Formula & Space group & System & measured & Theory & Remark & Result \\
\hline
GeBiSbTe4 & - & 2D sheet, under an in-plane biaxial strain of +1.2% & - & HSE06 & doubtful & EA 5.01 eV \\
CrSrO2 & P4/mmm, No. 123 & - & - & PET-OMat-S (machine-learned potential) & not the ground state & Hill shear modulus 74.11 GPa; aggregate Young's modulus Y (VRH) 179.9 GPa; elastic tensor component C11 270.8 GPa; elastic tensor component C12 77.11 GPa; elastic tensor component C13 31.26 GPa; elastic tensor component C33 163.6 GPa \\
CuCPS & Cm, No. 8 & - & - & LDA & doubtful: it includes the strain energy of another functional's geometry & enthalpy of formation 0.52 eV atom⁻¹ \\
PdUSb2 & P4/nmm, No. 129 & +2% equibiaxial strain in (001) & - & LDA & - & calculated band gap 0.00 eV \\
Sc2Ba2O5 & P21/c, No. 14 & - & - & SevenNet-l3i5 (machine-learned potential) & - & average volume per atom 22.5 Å^3/atom \\
wurtzite-derived Mg2PN3 & - & -2.4% axial strain in the [010] direction & unstrained Mg2PN3 (Cmc21): volume 10.87 Å³/atom (diffraction) & PET-OMAD-S (machine-learned potential) & - & average volume per atom 10.8 Å^3/atom \\
Zn2Ta2C & R-3m, No. 166 & - & - & SevenNet-l3i5 (machine-learned potential) & - & average volume per atom 14.9 Å^3/atom \\
POCl3 & Pmn21 & - & - & evGW@r²SCAN & - & calculated minimum direct band gap 9.675 eV; median optical transition energy 15.56 eV \\
HfFe2Pd9 & P4/mmm & -1% biaxial strain in the (110) plane & - & PBEsol & - & εzz (z normal to the (110) plane) 0.920 % \\
FeBaS2O8 & P-3m1, No. 164 & -1.5% axial strain in the [0001] direction & - & HSE06 & - & unit cell dimension a 5.237 Å; cell length c 7.332 Å; theoretical density 3.674 g cm⁻³; average nearest-neighbor distance ⟨dNN⟩ 1.638 Å; min. Ba–1NN distance 2.842 Å; first-shell Ba bond distance (max.) 3.049 Å \\
Au2AsSe & R-3m, No. 166 & - & - & PET-MAD-S 1.6 (machine-learned potential) & - & average volume per atom 20.0 Å^3/atom \\
La3Sb2Te & P-3m1, No. 164 & - & - & PBEsol & without LO-TO splitting & highest-frequency Γ mode without LO–TO splitting 148 cm^-1 \\
PdIr3 & Pmmn, No. 59 & - & - & HSEsol & - & calculated band gap 0.00 eV \\
RhCo7 & Fm-3m & - & - & PBEsol & - & net magnetization 1.54 μB per atom \\
AgScCs2Cl6 & Fm-3m, No. 225 & - & - & PBEsol & - & hole effective mass mh* harmonically averaged over directions 0.846 m0 \\
ordered GaTe0.5S0.5 & P3m1, No. 156 & P3m1 atomic arrangement with 17% mixed pairs & - & r²SCAN+D3(BJ) & - & enthalpy of formation -0.54 eV atom⁻¹ \\
Cu3NiCo & Imm2, No. 44 & pressurized to 20 GPa & - & OFR2 & - & net magnetization 0.38 μB per atom \\
scheelite-type WPbO4 & - & - & - & LDA & - & hole effective mass mh* harmonically averaged over directions 1.512 m0 \\
HoAgRb2F6 & P4/mcc, No. 124 & - & - & PBEsol & - & average volume per atom 18.6 Å^3/atom \\
KrF3 & P21/c, No. 14 & - & - & HSE06+D3 & - & mean first-shell distance at the Kr site 1.858 Å \\
BaCoO2H & P4/mmm & - & - & AM05 & - & calculated band gap 0.00 eV \\
Mn2ScB6 & Immm, No. 71 & non-spin-polarized & - & LAK & - & density of states within about 0.4 eV of the Fermi energy 0.450 states/eV per atom \\
AlScY6N8 & P2/m, No. 10 & - & - & r²SCAN+rVV10 & doubtful & conduction-band effective mass 0.24 m0 \\
Sn2Mn2Lu & I4/mmm, No. 139 & - & - & PBEsol & not the ground state & net magnetization 0.92 μB per atom \\